Simulation summary

- Ga2CS (space group P3m1, No. 156), on the lattice of Al2CS: DFT (LDA) calculated lowest direct band-gap energy E_dir 1.477 eV
- Ag2PbO2 (silver plumbite) (space group C2/c, No. 15), -3% uniaxial strain along [100], other dimensions held: HSE06@PBE calculated E_gap 2.29 eV
- intermetallic NiAg3 (space group P4/mmm, No. 123): revPBE ⟨v_F⟩ 5.471 10⁵ m/s
- Ca2AuInO4 (space group P4/mmm): DFT-PBE density ρ 6.435 g cm⁻³, average nearest-neighbor distance 2.267 Å, lattice parameter along the a axis 4.287 Å, c lattice constant 6.401 Å, mean distance d_avg of the 4 nearest atoms from the In site 2.144 Å
- MoWRu4Co2 (space group P-6m2), +1% biaxial strain in the (0001) plane: DFT-PBE lattice parameter along the a axis 2.760 Å, c lattice constant 16.89 Å, density ρ 11.95 g cm⁻³, average nearest-neighbor distance 2.609 Å, shortest bond length from Co to its first coordination sphere 2.572 Å, longest Co bond length in the first coordination shell 2.760 Å
- FeCo2CSn (space group P4/mmm), +1.5% biaxial strain in the (001) plane: PET-OMat-S (machine-learned potential) volume 11.5 A^3/atom
- GeSnBr2I2 (space group R3m, No. 160), +1.2% uniaxial strain along [1-100]: rev-vdW-DF2 volume 34.9 A^3/atom
- GaAlAsSb (space group R3m, No. 160): PET-OMAD-S (machine-learned potential) heat of formation -0.19 eV/atom
- BiTe (bismuth monotelluride) (space group Fm-3m, No. 225), +1.5% biaxial strain in the (110) plane, other dimensions held: TPSS electronic DOS in a window of about ±0.2 eV centered on the Fermi energy 0.860 states/eV per atom
- intermetallic Cu3Bi (space group Fm-3m, No. 225): DFT-r2SCAN heat of formation 0.36 eV/atom
- In5PAs4 (space group R3m): DFT-PBEsol calculated E_gap 0.00 eV
- NiO (nickelous oxide) (space group F-43m, No. 216): PET-OMat-S (machine-learned potential) isotropic shear modulus μ (Hill approximation) 3.65 GPa, isotropic Young's modulus in the Voigt–Reuss–Hill (VRH) scheme 10.86 GPa, elastic constant C11 125.6 GPa, elastic constant C12 123.4 GPa, elastic constant C44 7.63 GPa, VRH Poisson's ratio 0.485; vs experiment: NiO (Fm-3m): shear modulus = 90.77 GPa (single crystal, 298 K), Young's modulus = 231.9 GPa (single crystal, 298 K); NiO (trigonal, R-3m): Poisson's ratio = 0.278 (single crystal, 296 K, Hill average from single-crystal constants, ultrasonic pulse)
- Cd4Zn2SSe5 (space group P3m1), -1.5% biaxial strain in the (0001) plane, other dimensions held: DFT-PBEsol calculated lowest direct band-gap energy E_dir 0.612 eV
- mercury cadmium selenide (HgCdSe2) (space group P3m1, No. 156), +4.5% shear strain between [1-100] and [0001]: DFT-PBEsol lowest zone-center optical phonon frequency (negative if imaginary) 24.07 cm^-1
- Hf2S3Se (space group P3m1, No. 156), on the lattice of Mo2S3Se: DFT-PBEsol electronic DOS in a window of about ±0.2 eV centered on the Fermi energy 0.413 states/eV per atom
- tetragonal barium metatitanate (space group P4mm, No. 99): PW91 volume 13.3 A^3/atom; vs experiment: volume = 12.81 Å³/atom (298 K, diffraction)
- Hf2NbCN2 (space group Imm2, No. 44): optB88-vdW heat of formation -1.57 eV/atom
- LiAlTi2O6 (space group Pmm2), at 9 GPa: PET-OMAD-S (machine-learned potential) volume 10.1 A^3/atom
- BaSrHfTiO6 (space group Pmmm), +2% biaxial strain in the (100) plane, other dimensions held: DFT-r2SCAN (remark: doubtful) directionally averaged hole effective mass (harmonic mean) 1.362 m_0
- hafnium zirconium titanium selenide (HfZrTiSe6), 2D form: DFT-PBEsol E_vac − E_F 5.27 eV
- vanadium molybdenum nitride (VMoN2) (space group R-3m, No. 166): optB88-vdW heat of formation -0.96 eV/atom
- intermetallic Ni2CuSn (space group F-43m, No. 216): PET-OMat-S (machine-learned potential) elastic constant C11 138.3 GPa, elastic constant C12 151.5 GPa, elastic constant C44 83.30 GPa
- InGaAsP (space group Cm, No. 8): DFT-PBEsol heat of formation -0.24 eV/atom
- Ba4Se3O (space group Pm-3m): DFT-PBE density ρ 4.910 g cm⁻³, average nearest-neighbor distance 3.237 Å, lattice parameter along the a axis 6.474 Å, mean distance d_avg of the 6 nearest atoms from the O site 3.237 Å
- spinel magnesium thiochromite, at 5 GPa: DFT-PBE lattice parameter along the a axis 10.02 Å, density ρ 3.392 g cm⁻³, average nearest-neighbor distance 2.385 Å; vs experiment: MgCr2S4 (Fd-3m) at ambient pressure: a = 10.143 Å (powder)
- tin platinum sulfide (SnPtS4) (space group P2/m, No. 10), +1% biaxial strain in the (001) plane: PBE+D3(BJ) longest S bond length in the first coordination shell 2.586 Å, ε_⊥ (normal to the (001) plane) -0.406 %
- TiVCSi (space group R3m): MACE-MPA-0 (machine-learned potential) volume 12.4 A^3/atom
- Sc2O3 (scandium sesquioxide) (space group R-3c, No. 167), on the lattice of Y2O3: RPBE average electron effective mass 2.25 m_0
- Pb2HgSeTe2 (space group P-3m1, No. 164): DFT-PBE (remark: doubtful) electronic DOS in a window of about ±0.2 eV centered on the Fermi energy 0.101 states/eV per atom
- GeSiO4 (space group I-4, No. 82): DFT-r2SCAN (remark: doubtful) directionally averaged hole effective mass (harmonic mean) 4.844 m_0
- BaAg2GeS4 (space group I-42m, No. 121), +2% biaxial strain in the (001) plane: LAK volume 25.4 A^3/atom; vs experiment: unstrained BaAg2GeS4 (I-42m): volume = 23.36 Å³/atom (diffraction)
- MgI2, sheet: PET-OMat-S+D3(BJ) (machine-learned potential) lowest zone-center optical phonon frequency (negative if imaginary) 62.19 cm^-1